## La2CuAu [Amm2]
r2SCAN meta-GGA results
volume: 27 Å^3/atom

## A15 Fe [Pm-3n], +2.4% biaxial strain in the (001) plane, other dimensions held
r2SCAN meta-GGA results
net magnetization: 2.7 μB per atom
experiment: unstrained Fe (bcc ferrite (α)): saturation moment per atom 2.22 μB

## BaBi2O4 [C2/m], at 4.5 GPa
r²SCAN+D3(BJ) results
softest optical mode frequency at q = 0 (negative if unstable): 44.20 cm^-1

## BiCl6InNa2 [R3]
DFT (PBEsol) results
orientationally averaged effective hole mass (harmonic average): 1.159 mₑ
arithmetic mean of the Voigt and Reuss shear moduli: 5.69 GPa
aggregate Young's modulus Y (VRH): 15.47 GPa
elastic constant C11: 26.16 GPa
elastic constant C12: 16.71 GPa

## Al2InN4Y [I-4], +4.5% biaxial strain in the (001) plane
r2SCAN meta-GGA results
remark: without LO-TO splitting
highest Γ-point phonon frequency: 684 cm^-1

## H6LiNa2Rh [P-3m1]
AM05 results
remark: without LO-TO splitting
highest Γ-point phonon frequency: 1898 cm^-1

## PbGe [Imm2]
DFT-LDA results
volume: 29 Å^3/atom

## OSSb [I4/mmm]
DFT (PBEsol) results
volume: 17 Å^3/atom

## MgCr2SnO6 [R3], on the lattice of MnCr2SnO6
HSE06 hybrid DFT results
largest on-site spin moment: 2.655 μB

## AlGa2N3 [P3m1], at 5 GPa
GW (G0W0 from HSE06) results
computed VBM–CBM gap: 4.4 eV
experiment: AlGa2N3 (alloy, P63mc): band gap 4.09 eV (film, photoluminescence peak)

## AlRu [P4mm], on the lattice of AgAl
DFT (PBEsol) results
remark: doubtful: a control may not isolate what it is meant to, or may not be quite as described
density of electronic states g(E) within roughly 0.2 eV on either side of the Fermi level: 0.817 states/eV per atom

## NbO4Sc [C2/c]
vdW-DF-cx results
me*: 1.49 mₑ

## ordered Cd0.25Hg0.75TlCl [I-42m]
HSE12 results
density of electronic states g(E) within roughly 0.4 eV on either side of the Fermi level: 0.072 states/eV per atom
energy of mixing ΔE_mix (reference states: HgTlCl and CdTlCl, both in space group P4/nmm): -0.244 meV/atom

## AsBrSe [P21/m]
HSE06+D3 results
computed VBM–CBM gap: 1.6 eV

## Ba2TiTaO6 [Fm-3m]
DFT (PBEsol) results
volume: 13 Å^3/atom

## GaAlO3 [R-3]
DFT (PBEsol) results
volume: 9 Å^3/atom